DFT results

Q: What does HISS give for BaRuPb2O6 (R-3) (on the lattice of CaRuPb2O6)?
A: The net magnetic moment μ is 0.20 μ_B/atom.

Task: estimate the SevenNet-0 (machine-learned potential) result for RbCdYF6 (P312).
Answer: G_VRH 10.12 GPa, Young's modulus (Voigt–Reuss–Hill average) 26.45 GPa, C11 49.88 GPa, C12 28.84 GPa, C13 12.36 GPa and C33 23.12 GPa

Q: What does DFT-r2SCAN give for Ti3VCN (Imm2, #44)?
A: The DOS near E_F (about ±0.2 eV) is 0.494 states/eV per atom, the orientationally averaged unscreened plasma frequency is 2.334 eV and the direction-averaged ρλ is 26.46 10⁻¹⁶ Ω m².

Task: estimate the LC-ωPBE result for AlNbO4 (F-43m).
Answer: calculated E_g 11.95 eV

Task: estimate the DFT (LDA) result for Nowotny–Juza lithium zinc arsenide (remark: doubtful: it includes the strain energy of another functional's geometry).
Answer: formation enthalpy -0.47 eV per atom

Task: estimate the DFT-PBEsol result for FrRbSe4 (C2/m, #12).
Answer: volume 33.4 A^3/atom

Q: What does DFT-r2SCAN give for Hg2Cd2Se3Te (Pm, #6) (+0.75% biaxial strain parallel to (100))?
A: The volume is 31.0 A^3/atom.

Task: estimate the r2SCAN+rVV10 result for NbMo2Se2Te4 (P3m1, #156) (-1.5% biaxial strain parallel to (0001)).
Answer: volume 24.6 A^3/atom

Task: estimate the r2SCAN-L result for TaTiCN (Pmm2).
Answer: formation enthalpy -0.79 eV per atom

Task: estimate the DFT-HSE06 result for HgNi (Pm-3m, #221).
Answer: DOS near E_F (about ±0.2 eV) 0.396 states/eV per atom and Fermi-surface average of v_F 8.804 10⁵ m/s

Task: estimate the r2SCAN+D3(BJ) result for titanium triselenide (P21/m, #11) (sheared by +3.6% between the [010] and [100] axes).
Answer: avg. NN distance r_NN 2.452 angstrom, shortest Ti–X distance (X in the first shell) 2.587 angstrom and maximum distance from Ti to its first-shell neighbors 2.844 angstrom

Q: What does SCAN give for Ti2Cu2InGa (P-6m2, #187) (remark: doubtful: it includes the strain energy of another functional's geometry)?
A: The formation enthalpy is -0.29 eV per atom.

Task: estimate the DFT-r2SCAN result for ZnNbF6 (P312, #149) (at p = 5 GPa).
Answer: DOS near E_F (about ±0.2 eV) 1.360 states/eV per atom

Q: What does DFT-r2SCAN give for KBa2InBr6 (R3, #146)?
A: The volume is 42.7 A^3/atom.

In experiments on unstrained CuAlBr4 (P-42c), the optical gap is 4.39 eV (powder, diffuse reflectance onset).
Q: What does DFT-HSE06 give for cuprous aluminum tetrabromide (I-4, #82) (cell parameters taken from CuAlCl4)?
A: The calculated E_g (direct) is 4.321 eV.

Q: What does r2SCAN+SOC give for Mg6IrRh2Cu3 (C2/m)?
A: The DOS near E_F (about ±0.4 eV) is 0.321 states/eV per atom.